Q: What does PET-OMat-S (machine-learned potential) give for a (111) slab of W3Ni (Pm-3m) (4.5 Å film)?
A: The surface energy per unit area is 2.70 J/m^2.

Task: estimate the GGA-PBE result for a (100) slab of ZnSnO3 (zinc metastannate) (C2/m) (12.6 Å film).
Answer: calculated min. direct gap 0.590 eV
Experimentally, bulk ZnSnO3 (R-3) has an optical gap of 3.7 eV (at an unstated temperature, by optical absorption).

Q: What does r2SCAN+D3(BJ) give for gold-site copper (CuAu) (9-fold site) in RbAu4In6 (P-6m2) (12.5% Cu)?
A: The electronic density of states near the Fermi level (within about 0.4 eV) is 0.317 states/eV per atom.

Task: estimate the PET-OMat-S (machine-learned potential) result for a neutral selenium vacancy (VSe) (next to 4 Zn) in CdZn5S4Se2 (P3m1) (36-atom cell, from the pure elements).
Answer: formation energy E_f 3.41 eV

Task: estimate the SCAN result for IrPtO4 (Cmmm).
Answer: net magnetization 0.17 μB/atom

Q: What does GGA-PBEsol give for a 2D slab of TaVSn4S2Se10 (remark: doubtful)?
A: The work function is 5.75 eV.

Task: estimate the GGA-PBE result for a (110) slab of zircon-type hafnium silicate (7.0 Å film).
Answer: surface energy per unit area 1.21 J/m^2

Task: estimate the GGA-PBE result for a neutral gallium vacancy (VGa) (site 2 of 3) in InGa3As2Sb2 (P3m1) (under +1.6% of biaxial strain in the (0001) plane, 32-atom cell).
Answer: maximum atom-resolved spin moment 0.062 μ_B

Q: What does LDA give for a 2D slab of BiSbSeTe2 (P21/m) (1 layer)?
A: The E_vac − E_VBM is 5.21 eV.

Q: What does PET-MAD-S 1.6+D3(BJ) (machine-learned potential) give for ordered Ga0.5Al0.5Te (P3m1)?
A: The volume is 30.6 Å³ per atom.

Task: estimate the GGA-PBE result for the (100) surface of Zr2Ni2In (P4/mbm) (10.8 Å film).
Answer: mean nearest-neighbour distance 2.612 angstrom, film thickness (nucleus to nucleus) 9.209 angstrom and shortest interatomic distance d_min 2.492 angstrom

Q: What does r²SCAN give for the (110) surface of ZrTaC2 (P4/mmm) (9.2 Å film) (remark: doubtful: it includes the strain energy of another functional's geometry)?
A: The surface energy per unit area is 1.50 J/m^2.

Task: estimate the vdW-DF result for a (11-20) slab of ordered Na0.75Li0.25S (P-6m2) (10.8 Å film) (remark: doubtful: it includes the strain energy of another functional's geometry).
Answer: surface energy per unit area 0.50 J/m^2

Task: estimate the GGA-PBEsol result for a (010) slab of ordered Al0.25Ga0.75N (Cm) (4.7 Å film).
Answer: E_vac − E_VBM 5.58 eV

Q: What does LDA give for a (100) slab of ordered Ga0.5Al0.5N (P-4m2) (14.1 Å film)?
A: The electron affinity (EA) is 3.87 eV.

Task: estimate the SCAN result for a (010) slab of Ga2AlNP2 (about 7 Å thick (on the ordered crystal's own axes), with Sb for the outermost P).
Answer: calculated energy band gap 1.69 eV

Task: estimate the PBE0@PBE result for the (010) surface of Be3ZnO4 (Amm2) (6.8 Å film).
Answer: electron affinity (EA) 3.28 eV

Q: What does GGA-PBE give for a (111) slab of Nb (niobium) (about 10 Å thick, with W for the outermost Nb)?
A: The calculated energy band gap is 0.00 eV.

Task: estimate the WC result for a (0001) slab of CoNi3 (P63/mmc) (6.0 Å film).
Answer: electronic density of states near the Fermi level (within about 0.2 eV) 1.469 states/eV per atom, degree of spin polarisation around E_F -74.71 % and maximum atom-resolved spin moment 1.880 μ_B

Q: What does GLLB-SC give for Bi2SbAsS4I4 (Pm)?
A: The electron band mass is 0.40 m_0.

Task: estimate the GGA-PBEsol result for FeCo6Pt (P4/mmm).
Answer: length of lattice vector a 3.548 angstrom and c 7.087 angstrom

Q: What does MACE-MPA-0 (machine-learned potential) give for ScAlTaNbO8 (P2)?
A: The incompressibility is 184 GPa.

Q: What does LDA give for a 2D slab of alpha-germanium selenide (1 layer)?
A: The calculated energy band gap is 1.07 eV.
Experimentally, GeSe (Pnma) has a band gap of 1.26 eV (nanostructure, 4 layers, diffuse reflectance).

Task: estimate the GGA-PBE result for Ca2TiSnO6 (I4/m).
Answer: formation energy -2.63 eV/atom

Task: estimate the WC result for a (110) slab of W (tungsten) (about 11 Å thick).
Answer: electronic density of states near the Fermi level (within about 0.2 eV) 0.726 states/eV per atom

Q: What does revPBE give for a (110) slab of Ti2HgSn (about 7 Å thick ({101} on the underlying tetragonal axes), with Zn for the outermost Hg)?
A: The net magnetization is 0.30 μB/atom.

Q: What does GGA-PBE give for Sn2Si3Ge3C2 (P3m1) (remark: doubtful: the cell and its end members may not have kept one structure)?
A: The mixing energy relative to Sn2Si3C5 and Sn2Si3Ge5 in the P3m1 structure is 267.4 meV atom⁻¹.

Q: What does GGA-PBE give for ordered Ge0.7Si0.3 (Imm2)?
A: The electron band mass is 0.13 m_0.

Q: What does HSE06@PBE give for the (10-10) surface of 2H-SiC (P63mc) (13.4 Å film, hydrogen-capped)?
A: The E_vac − E_VBM is 5.50 eV.

Q: What does revPBE give for a sheet of ZrTiSn2S8?
A: The E_vac − E_VBM is 6.42 eV.

Q: What does LDA give for Ge3C (P-4m2)?
A: The electronic density of states near the Fermi level (within about 0.4 eV) is 0.082 states/eV per atom.

Q: What does GGA-PBE give for a (100) slab of β-NaFeO2-type zinc germanium nitride (13.8 Å film)?
A: The surface energy per unit area is 1.53 J/m^2.